Calculated properties

| Crystal | Symmetry | Case | Functional | Result | experiment |
|---|---|---|---|---|---|
| HfNb2Au | P4/mmm, #123 | - | DFT (LDA) | calculated energy band gap 0.00 eV | - |
| NiAs-type CrTe | - | - | DFT (LDA) | mean density of states in a window of roughly ±0.2 eV centred on E_F 0.800 states/eV per atom; mean Fermi speed 3.464 10⁵ m/s; spin polarisation of the electronic states near the Fermi level 5.16 %; largest single-site spin moment (m_max) 2.750 μ_B | ordered moment = 2.45 μB (NiAs type, for Cr) |
| SiSe2 | I-42d, #122 | under biaxial strain of +2.4% in the (001) plane | DFT-r2SCAN | strain energy 1.923 meV atom⁻¹; mean biaxial stress (tension positive) 0.518 GPa | - |
| BaIrNiCu | R3m, #160 | under biaxial strain of +1.6% in the (0001) plane | PET-OMat-S (machine-learned potential) | strain energy 8.318 meV atom⁻¹; mean biaxial stress (tension positive) 3.835 GPa | - |
| InSbTe2Se | P21/m | - | rVV10 | V/N 35.0 Å^3/atom | - |
| ZrPd5As | P4/mmm, #123 | - | DFT-r2SCAN | electron-phonon resistivity at 300 K 30.8 μΩ cm | - |
| Cd4MgSTe4 | R3m, #160 | - | DFT-r2SCAN | softest optical mode frequency at q = 0 (negative if unstable) 21.53 cm^-1 | - |
| Zr3AgAl3Si2 | P-62m, #189 | - | DFT-PBEsol | ρ 5.620 g/cm³; mean nearest-neighbor separation 2.637 Å; a 6.828 Å; cell parameter along the c axis 3.796 Å; average Ag-site bond length (9 nearest neighbors) 2.659 Å | - |
| MgBi2F8 | C2/m, #12 | - | HSE06+D3(BJ) | calculated energy band gap 6.25 eV | - |
| fct CoPt | - | under uniaxial strain of -2.4% in the [110] direction | MACE-MPA-0 (machine-learned potential) | V/N 13.5 Å^3/atom | unstrained CoPt (P4/mmm): volume = 13.34 Å³/atom (diffraction) |
| PbLaO2Br | I4mm, #107 | - | TASK | calculated energy band gap 4.59 eV | - |
| RbBa2TaO5 | Immm, #71 | under biaxial strain of +1.6% in the (010) plane | r2SCAN+D3(BJ) | softest optical mode frequency at q = 0 (negative if unstable) -45.89 cm^-1; average high-frequency dielectric constant 3.854; static refractive index n(0) averaged over directions 1.963 | - |
| Au3Zn | Pm-3m, #221 | - | DFT-HSE06 | Voigt-Reuss-Hill Poisson ratio ν_VRH 0.417; polycrystalline longitudinal sound velocity 3.236 km s⁻¹; v_t (polycrystal) 1.222 km s⁻¹; Debye temperature Θ_D from the average sound velocity 161.2 K | - |
| CdSiPBi | I212121, #24 | under uniaxial strain of +2.4% in the [010] direction | AM05 | V/N 26.5 Å^3/atom | - |
| BaMg2P2 | I4/mmm | - | DFT-r2SCAN | V/N 24.1 Å^3/atom | - |
| chalcopyrite AgGaSe2 | - | +2.4% [110] uniaxial strain, lateral dimensions fixed | optB86b-vdW | strain energy 3.570 meV atom⁻¹; σ (uniaxial, tension positive) 1.961 GPa | - |
| NaBaAlH6 | F-43m | - | EV93 | average high-frequency dielectric constant 3.502; static refractive index n(0) averaged over directions 1.871; birefringence Δn (n_e − n_o) 0.000 | - |
| orthorhombic SnS | Pnma, #62 | - | DFT-r2SCAN | softest optical mode frequency at q = 0 (negative if unstable) 38.20 cm^-1 | - |
| Ta2V3Cu | R-3m, #166 | - | DFT (LDA) | V/N 13.8 Å^3/atom | - |
| Ru5Ge | P2/m, #10 | under uniaxial strain of +2% in the [010] direction | DFT-r2SCAN | softest optical mode frequency at q = 0 (negative if unstable) 45.96 cm^-1 | - |
| W4S5Se3 | Pm, #6 | - | optB88-vdW | calculated energy band gap 0.00 eV | - |
| Ti3RePd2 | P4/mmm | - | OFR2 | mean density of states in a window of roughly ±0.2 eV centred on E_F 0.947 states/eV per atom | - |
| Sr2PbO4 | I4/mmm | - | DFT-r2SCAN | m_h* (harmonic average over directions) 0.915 m_0 | - |
| HgZnSeTe | P3m1, #156 | - | PET-OMat-S (machine-learned potential) | softest optical mode frequency at q = 0 (negative if unstable) 14.40 cm^-1 | - |